Computed values

Crystal  Space group  Case  experiment  Method  Remark  Result
Ge5S4Se6  P-3m1  +3.6% biaxial strain in the (0001) plane  -  rev-vdW-DF2  -  out-of-plane strain ε$_⊥$ for the (0001) orientation -5.690 %
BC8 tin  -  -  -  rev-vdW-DF2  -  density of states within about 0.2 eV of the Fermi energy 0.317 states/eV per atom
cubic zirconium nitride fluoride  F$\bar{4}$3m  -  -  DFT-PBEsol  without LO-TO splitting  highest-frequency Γ mode without LO–TO splitting 521 cm⁻¹
Ba4Zr3SnO12  P4/mmm  +2% biaxial strain in the (001) plane  -  DFT (r2SCAN)  -  effective mass of electrons 0.60 m0
Ge3SiO8  R-3  +2.4% biaxial strain in the (0001) plane  -  r2SCAN+D3(BJ)  -  effective mass of electrons 0.21 m0
MnZnSn2O6  R3  -  -  rigid-ion Morse (force field)  -  shear modulus (VRH average) 61.49 GPa; Young's modulus (Voigt–Reuss–Hill average) 160.8 GPa; C$_{11}$ 275.4 GPa; C$_{12}$ 110.8 GPa; C$_{13}$ 75.38 GPa; C$_{33}$ 201.6 GPa
PbSrFeBiO6  F-43m  at 9 GPa  -  DFT-PBE  not the ground state  density of states within about 0.2 eV of the Fermi energy 0.245 states/eV per atom; spin polarisation near the Fermi level -82.29 %; maximum spin magnetic moment on a single atom 2.339 μB
trigonal zinc silicon nitride  P3m1  +3.6% biaxial strain in the (0001) plane  -  PBE0@PBE  -  theoretical energy gap 2.54 eV
orthorhombic SbB$_2$N$_3$  Cmcm  -  -  rev-vdW-DF2  -  ρ 4.584 g/cm3; average distance from each atom to its closest neighbor 1.554 angstrom; cell parameter a 2.711 angstrom; length of lattice vector b 16.01 angstrom; c-axis lattice parameter 6.190 angstrom; average distance from the Sb site to its 3 nearest neighbors 2.113 angstrom
monoclinic Rb$_3$FeSi$_2$O$_7$  C2/c  -  -  DFT (r2SCAN)  -  maximum spin magnetic moment on a single atom 4.050 μB
orthorhombic PtCoGeSi  Pmc2$_1$  -  -  SevenNet-0 (machine-learned potential)  -  V/N 14.2 Å³/atom
AlGaSb2  P-4m2  -  -  HSE06@PBE  -  theoretical direct band gap 0.929 eV
orthorhombic PdSn$_4$  Ccce  -  formation enthalpy -135 kJ/mol  PET-MAD-S 1.6 (machine-learned potential)  -  heat of formation -0.15 eV atom⁻¹
monoclinic lanthanum lutetium oxide  C2/m  +1.5% uniaxial strain along [010], other dimensions held  -  DFT-PBE  -  energy difference ΔE with respect to the unstrained lattice 1.832 meV atom⁻¹; uniaxial tensile stress (negative in compression) 2.911 GPa
monoclinic WMoGeSi$_3$  Cm  +3% biaxial strain in the (001) plane  -  DFT-PBE  -  density of states within about 0.2 eV of the Fermi energy 0.184 states/eV per atom; energy difference ΔE with respect to the unstrained lattice 33.97 meV atom⁻¹; mean in-plane stress σ$_∥$ (positive = tensile) 11.84 GPa
trigonal Cd$_5$MgS$_5$Se  P3m1  at 0.5 GPa  -  r2SCAN+rVV10  -  theoretical energy gap 1.39 eV